DFT results

- lanthanum monosilicide (#63): r2SCAN+D3(BJ) cell volume per atom 25.3 Å³ per atom; vs measured: LaSi (Pnma): volume = 25.16 Å³/atom (diffraction)
- La2YRh4Sb3 (#115), neutral Rh on the Sb site (Rh_{Sb}) (5-fold site), relative to the pure elements, supercell of 30 atoms: SevenNet-l3i5 (machine-learned potential) E_f 2.17 eV
- Y6CuBi2 (#157), neutral Bi on the Y site (Bi_{Y}) (11-fold site), relative to the pure elements, supercell of 27 atoms: HSE06 (remark: doubtful: it includes the strain energy of another functional's geometry) E_f 0.36 eV
- LiAgAl2Se4 (#82), neutral Ag on the Al site (Ag_{Al}) (site 1 of 2), supercell size: 32 atoms: r2SCAN (remark: doubtful: the moment doesn't fit the electron count, so bands are partly filled on this k-mesh) theoretical width of the largest electronic gap close to E_F 2.268 eV, theoretical energy gap between occupied and unoccupied states 0.000 eV